DFT results

1. vacancy-ordered double perovskite WCs$_{2}$Cl$_{6}$: DFT (PBEsol) unit-cell edge length a 10.13 Å [expt.: a = 10.326 Å (synchrotron powder X-ray diffraction)]
2. Ni in Fm-3m, cubic: DFT (PBEsol) unit-cell edge length a 3.464 Å, theoretical density 9.383 g/cm^3, average nearest-neighbour interatomic distance 2.449 Å, average bond length from Ni to its 12 closest atoms 2.449 Å [expt.: a = 3.52 Å (cubic, 300 K), density = 8.902 g/cm³ (99.95% pure)]
3. α-PbO2-type GeO$_{2}$: DFT (PBE) unit-cell edge length a 4.375 Å, unit-cell parameter b 5.410 Å, unit cell dimension c 4.840 Å, theoretical density 6.067 g/cm^3, average nearest-neighbour interatomic distance 1.897 Å, min. internuclear distance 1.897 Å [expt.: GeO2 (phase not stated): density = 4.228 g/cm³ (298 K)]
4. NbTaS$_{2}$Te$_{2}$ in P-6m2, hexagonal: PBE+D3(BJ) unit-cell edge length a 3.373 Å, unit cell dimension c 13.06 Å
5. Al$_{5}$P$_{2}$As$_{3}$ in Imm2, orthorhombic: DFT (PBEsol) unit-cell edge length a 3.959 Å, unit-cell parameter b 19.78 Å, unit cell dimension c 5.591 Å
6. Mg4P2Se in P4/mmm: DFT-LDA unit-cell edge length a 5.271 Å, unit cell dimension c 5.185 Å
7. TiHfSi$_{4}$ in Amm2, orthorhombic, substitutional Ga on the Si site (Ga$_\text{Si}$) (site 3 of 4), 5% Ga: DFT (PBE) unit-cell edge length a 3.621 Å, unit-cell parameter b 3.621 Å, unit cell dimension c 14.14 Å, average bond length at the dopant site (8 nearest neighbors) 2.683 Å, lattice volume change on a per-atom basis 0.487 %
8. MoWSe$_{3}$S in P3m1, trigonal: PBE+D3(BJ) unit-cell edge length a 3.246 Å, unit cell dimension c 12.59 Å, theoretical density 7.935 g/cm^3, average nearest-neighbour interatomic distance 2.490 Å, average bond length from S to its 3 closest atoms 2.413 Å